rhombohedral Fe2BiTiO6 (R3) by SCAN => calculated band gap 0.00 eV
Lu4PdGe8 (Pmm2), at 5 GPa by CHGNet 0.3.0 (machine-learned potential) => cell volume per atom 18.9 Å³/atom
rhombohedral bismuth telluride (Bi2Te3) (R-3m) by HSEsol => calculated smallest direct gap 0.490 eV [observed: smallest direct gap = 0.18 eV]
cubic BiAuLi2 (F-43m), at 2.5 GPa by DFT (PBE) => DOS within ~0.2 eV of EF 0.117 states/eV per atom
eta-Cu2In (P63/mmc) by DFT (PBE) => heat of formation 0.08 eV/atom [observed: formation enthalpy = -24 kJ/mol (η)]
tetragonal Al2NP (P-4m2), +2.4% biaxial strain in the (110) plane by DFT (PBEsol) => cell volume per atom 15.2 Å³/atom
trigonal Ga4Li4S3Se5 (P3m1) by optB86b-vdW => calculated band gap 0.00 eV
orthorhombic ZnCa2O3 (Immm), +2.4% biaxial strain in the (001) plane by PET-OMat-S (machine-learned potential) => cell volume per atom 13.2 Å³/atom
monoclinic Ni3PtSiGe3 (Pm), -1.2% biaxial strain in the (001) plane by DFT (PBEsol) => calculated band gap 0.00 eV
rock-salt ScN (Fm-3m) by DFT (PBEsol) => K0 214 GPa [observed: bulk modulus = 221 GPa (powder, synchrotron XRD in a diamond anvil cell to 53.9 GPa)]
orthorhombic MoWN2 (Imm2), +1.6% biaxial strain in the (010) plane by r2SCAN meta-GGA => longest center-to-vertex distance in the Mo coordination polyhedron 2.235 angstrom, strain perpendicular to the (010) plane -0.978 %
HfTi3O8 (Immm) by AM05 => hole conductivity effective mass (directional harmonic mean) 2.311 mₑ
rutile hafnia (P42/mnm), +3% uniaxial strain along [110] by DFT (PBEsol) (remark: doubtful) => static dielectric constant κ 30.8 [observed: unstrained HfO2 (phase not stated): static permittivity = 25 (298 K)]
monoclinic tantala (Ta2O5) (Cm), +1.5% shear strain between [100] and [010] by DFT-LDA (remark: doubtful: the differences between the cells may be largely numerical noise or rounding) => average electron effective mass 2.32 mₑ
La2RuCuSb4 (P-4m2), +1% biaxial strain in the (100) plane by DFT (PBE) => magnetic moment 0.04 μB/atom
hexagonal ReZrSe4 (P-6m2) by DFT (PBE) => DOS within ~0.2 eV of EF 0.605 states/eV per atom